Calculated properties

monoclinic Sr3Ga3N5 (C2/c) / DFT-HSE06 / theoretical minimum direct energy gap: 2.45 eV
Li2CaGeO4 (I-42m) / DFT-HSE06 / theoretical minimum direct energy gap: 6.23 eV / theoretical band gap including spin-orbit coupling: 6.17 eV
tetragonal KMgBi (P4/nmm) / DFT-HSE06 / theoretical minimum direct energy gap: 1.05 eV; vs experiment: band gap = 0.02 eV (single crystal, 5.2 K, scanning tunnelling spectroscopy)
orthorhombic Rb2AgTaS4 (Fddd) / DFT-HSE06 / theoretical minimum direct energy gap: 3.50 eV